formula; space group; system; theory; remark; result; measured
MoO3; -; 2D slab, uniaxially strained in-plane by +0.5%, normal to a shortest lattice vector; HSE03; -; computed minimum direct band gap 3.962 eV; -
LuInGa2O6; R3; -; MACE-MPA-0 (machine-learned potential); -; ΔEf -2.3 eV per atom; -
GeBi2Te4; -; 2D slab, uniaxially strained in-plane by -0.5%, normal to a shortest lattice vector; DFT (PBE); -; "mean NN distance 3.037 Å; thickness between the outermost atoms 11.37 Å; minimum distance from Ge to its nearest neighbors 2.853 Å; longest Ge bond length in the first coordination shell 2.861 Å; in-plane transverse strain 0.126 %"; -
Sn6Pb2SSe5Te2; Pm, monoclinic; -; GLLB-SC; -; harmonic average of the effective mass of holes over crystal directions 0.780 m_0; -
Ge3N4; P31c; -; MACE-MPA-0 (machine-learned potential); -; bulk modulus K 161 GPa; bulk modulus = 178 GPa (α)
GaAs; P63/mmc; -; GFN1-xTB (tight binding); -; bulk modulus K 65 GPa; GaAs (zincblende, F-43m): bulk modulus = 75.5 GPa (300 K)
RuCo; R-3m; on the lattice of RuIr; WC; -; net magnetization 0.7 Bohr magnetons per atom; -
ordered Si0.5Ge0.5; R-3m, rhombohedral; +2% (10-10) biaxial strain; GFN1-xTB (tight binding); without LO-TO splitting; maximum zone-center phonon frequency (no LO-TO splitting) 421 1/cm; Si0.5Ge0.5 (diamond-type random alloy, Fd-3m): highest zone-centre phonon = 490 cm⁻¹ (film, 300 K, Raman scattering)
Na4Mn4PAs3; Pmm2, orthorhombic; ferromagnetic configuration; DFT (PBEsol); -; volume 17 Å3/atom; -
ScBi2AlO6; P-6m2, hexagonal; -; MACE-MPA-0+D3(BJ) (machine-learned potential); -; "c44 76.34 GPa; Hill-averaged Poisson ratio 0.353; vL (polycrystal) 5.293 km s⁻¹; transverse wave speed cT in a polycrystalline solid 2.522 km s⁻¹; Debye temperature ΘD from the average sound velocity 352.9 K"; -
ordered Ge0.25Si0.75; R3m, rhombohedral; +4.5% (0001) biaxial strain; GW (G₀W₀@PBE); doubtful: a single step from semilocal orbitals may not be sound here; computed minimum direct band gap 0.347 eV; -
GaIn2N3; P-3m1, trigonal; -; PET-OMAD-S (machine-learned potential); -; "c44 96.76 GPa; Hill-averaged Poisson ratio 0.285; vL (polycrystal) 6.081 km s⁻¹; transverse wave speed cT in a polycrystalline solid 3.335 km s⁻¹; Debye temperature ΘD from the average sound velocity 490.0 K"; -
Zr2TaC3; I4/mmm; -; DFT (PBE); -; ρ0 × λ (∥ c) 12.82 10⁻¹⁶ Ω m²; -
YAlSe3; R-3c, rhombohedral; -; HSE06@PBE; -; computed bandgap 1.5 eV; -
W2Rh3Co3; Amm2, orthorhombic; -; DFT-LDA; doubtful; volume 12 Å3/atom; -
Hf3SSe5; -; 2D slab; HSE06 hybrid DFT; -; IP 6.0 eV; -
η2-AlCu; -; uniaxially strained by +4.5% along [001], zero transverse strain; DFT-LDA; -; "DOS within ~0.2 eV of EF 0.211 states/eV per atom; E_strain 15.98 meV per atom; uniaxial tensile stress (negative in compression) 8.389 GPa"; -
FeB-type TiSi; Pnma, orthorhombic; uniaxial strain ∥ [010]: -1.2%; DFT (PBE); -; computed bandgap 0.0 eV; unstrained TiSi (Pnma): band gap = 0 eV (metallic, no gap)
HfMo2N3; Cm, monoclinic; -; WC; doubtful: it includes the strain energy of another functional's geometry; energy measured from that of the C2/m ordering with an unlike-pair fraction of 33% -30.42 meV per atom; -
SnZnTe2; I4/mcm, tetragonal; -; PET-OMAD-S (machine-learned potential); -; volume 26 Å3/atom; -
InAlO3; Imma, orthorhombic; -1% (010) biaxial strain; CHGNet 0.3.0+D3(BJ) (machine-learned potential); -; "E_strain 2.425 meV per atom; average in-plane stress (σxx + σyy)/2 (tensile > 0) -4.087 GPa"; -
Cd3STe2; I-4m2; -; DFT-LDA; doubtful: it includes the strain energy of another functional's geometry; ΔEf -0.4 eV per atom; -
ordered MoSe1.25Te0.75; Pm, monoclinic; -1% (001) biaxial strain; PBE+D3(BJ); -; "E_strain 2.591 meV per atom; average in-plane stress (σxx + σyy)/2 (tensile > 0) -1.961 GPa"; -
ordered Bi2Se1.5S1.5; -; 2D slab; RPBE; -; ΔEf -0.3 eV per atom; -